- hexagonal WC: DFT (PBE) mean atomic volume 10.5 A^3/atom [observed: volume = 10.32 Å³/atom (diffraction)]